{"compound": "intermetallic Au2Ag3In2", "space_group": "#12", "system": "Pd_Ag defect (next to 5 Ag, 4 Au and 3 In), on 1 of 12 sublattice sites", "method": "r2SCAN+SOC", "remark": "doubtful: it includes the strain energy of another functional's geometry", "substitutional energy [eV]": -0.5}
{"compound": "intermetallic LaSc2Al2 (100) surface", "space_group": "#127", "system": "8.5 Å thick film", "method": "HISS+SOC", "DOS near EF (about ±0.2 eV) [states/eV per atom]": 0.684}
{"compound": "indium bismuth sulfide (InBiS)", "space_group": "#12", "system": "isolated sheet, 5L", "method": "r2SCAN+D3(BJ)+SOC", "CBM effective mass [m0]": 0.15}
{"compound": "LiBS2", "space_group": "#122", "method": "MACE-MPA-0 (machine-learned potential)", "bulk modulus B0 [GPa]": 80}
{"compound": "InGa4AsSb4", "space_group": "R3m", "system": "(11-20) surface, 8.6 Å film", "method": "HSE06", "VBM depth below vacuum [eV]": 5.0}
{"compound": "tantalum rhenium silicide (TaReSi)", "space_group": "#189", "system": "(10-10)-oriented surface, 5.9 Å thick film", "method": "r²SCAN", "DOS near EF (about ±0.2 eV) [states/eV per atom]": 0.753}
{"compound": "rubidium lithium tungsten oxide (RbLiWO4)", "space_group": "#82", "system": "(100)-oriented surface, 8.6 Å thick film", "method": "r²SCAN", "VBM depth below vacuum [eV]": 7.3}
{"compound": "intermetallic CoCu2Al4", "space_group": "#166", "system": "neutral V_Cu defect, 28-atom simulation cell, with respect to the elemental phases", "method": "r2SCAN+rVV10", "remark": "doubtful: it includes the strain energy of another functional's geometry", "defect formation energy [eV]": 1.0}
{"compound": "MnB", "space_group": "Cmcm", "experiment": "saturation moment per atom = 0.77 μB (10 K, vibrating-sample magnetometry)", "method": "r²SCAN", "net magnetization [μ_B/atom]": 1.0}
{"compound": "Ti4MoNi", "space_group": "P4/mmm", "method": "r²SCAN", "DOS near EF (about ±0.4 eV) [states/eV per atom]": 1.336}
{"compound": "sodium palladium germanide (NaPd3Ge2)", "space_group": "#74", "system": "Co_Pd defect (site 2 of 2), on 1 of 18 sublattice sites", "method": "r²SCAN", "DOS near EF (about ±0.4 eV) [states/eV per atom]": 0.269}
{"compound": "indium aluminum phosphide (In5AlP6)", "space_group": "#25", "system": "neutral Al_In defect (site 3 of 3), 24-atom supercell", "method": "r²SCAN", "average displacement of first-nearest-neighbor atoms away from the defect site [angstrom]": -0.140, "greatest distance moved by any host atom [angstrom]": 0.146}
{"compound": "rubidium tin indium chloride (RbSnInCl6)", "space_group": "#149", "system": "(11-20)-oriented surface, 14.1 Å thick film", "method": "HISS", "calculated band gap Eg [eV]": 4.7}
{"compound": "intermetallic Ba3Ca (11-20) surface", "space_group": "#187", "system": "8.4 Å thick film", "method": "HSE06", "remark": "doubtful: a label or description may not fit the structure that was computed", "work function [eV]": 2.4}
{"compound": "Bi2Se3O10", "space_group": "#15", "system": "As_Se defect (3-fold site), on 1 of 6 sublattice sites", "method": "HSE06", "calculated largest spacing between adjacent energy levels near the Fermi level [eV]": 2.435, "calculated E_gap (HOMO-LUMO) [eV]": 2.150, "net spin magnetic moment per cell [μ_B]": 1, "maximum site-projected spin moment [μ_B]": 0.158}
{"compound": "vanadium telluride (VTe4)", "space_group": "#124", "system": "(100)-oriented surface, 19.1 Å thick film", "method": "LDA", "work function [eV]": 4.9}